SevenNet-0 (machine-learned potential) gives Li2CdZnF6 in R3 a cell volume per atom of 11.8 Å3/atom. PBE+D3 predicts that BaSr2Sb2 in No. 36 (remark: doubtful: it relaxed to a cell whose proportions differ from the given one's by over 8%) has a cell volume per atom of 41.0 Å3/atom. EAM (force field) gives Zr5CuPb3 in No. 193 (-0.5% biaxial strain in the (10-10) plane) a cell volume per atom of 26.8 Å3/atom. GFN1-xTB (tight binding) predicts that Ga4PAs3 in Amm2 has a cell volume per atom of 23.6 Å3/atom. GGA-PBE predicts that BaHg in Pm-3m has a cell volume per atom of 37.3 Å3/atom. GGA-PBEsol gives Mn2OSe in R-3m a cell volume per atom of 13.2 Å3/atom. GGA-PBEsol gives Cd2Zn2Se3Te in No. 8 a cell volume per atom of 26.4 Å3/atom. LDA gives CsMgBi in No. 129 a cell volume per atom of 35.7 Å3/atom. PET-MAD-S 1.6 (machine-learned potential) gives RuGe2 in No. 64 (+1% biaxial strain in the (001) plane) a cell volume per atom of 16.1 Å3/atom. GGA-PBEsol predicts that Al2SbAs in No. 46 has a cell volume per atom of 26.0 Å3/atom. GGA-PBE gives TaNbCN in No. 156 a cell volume per atom of 13.6 Å3/atom. LDA gives BaCaSn2O6 in No. 123 (-0.8% biaxial strain in the (001) plane) a cell volume per atom of 13.0 Å3/atom. PET-OMat-S (machine-learned potential) predicts that InGa3O6 in Cm (+1.6% uniaxial strain along [001]) has a cell volume per atom of 12.0 Å3/atom. GGA-PBEsol predicts that kesterite-type MgCu2SnS4 (-0.75% uniaxial strain along [001]) has a cell volume per atom of 20.3 Å3/atom. PBE+U predicts that Co2InVO6 in Cmcm has a cell volume per atom of 14.1 Å3/atom. r²SCAN predicts that Pd3AgCu2Sn2 in No. 6 (+1.6% biaxial strain in the (001) plane) has a cell volume per atom of 16.1 Å3/atom. PBE+D3(BJ) gives TaMoSe2Te2 in P3m1 a cell volume per atom of 22.8 Å3/atom. MACE-MPA-0 (machine-learned potential) gives Zr10AlPb6Sn in No. 162 (+0.75% uniaxial strain along [11-20]) a cell volume per atom of 23.0 Å3/atom. rev-vdW-DF2 predicts that ZrPdTe4 in P-3m1 has a cell volume per atom of 27.5 Å3/atom. PBE+D3(BJ) predicts that Mo4S5Se3 in No. 6 (Pm order with 55% unlike pairs) has a cell volume per atom of 18.2 Å3/atom. PET-OMat-S (machine-learned potential) predicts that TiMo3Fe8 in No. 156 has a cell volume per atom of 12.3 Å3/atom. SevenNet-l3i5 (machine-learned potential) gives NaTa3O8 in No. 59 a cell volume per atom of 14.8 Å3/atom. Measurements on NaTa3O8 (Ibam) find a volume of 11.05 Å³/atom (diffraction). PET-MAD-S 1.6 (machine-learned potential) predicts that PtNi3GeSi3 in No. 6 has a cell volume per atom of 13.1 Å3/atom. PBEsol+D3(BJ) predicts that NaLiSiH6 in F-43m (+0.5% uniaxial strain along [111]) has a cell volume per atom of 9.0 Å3/atom.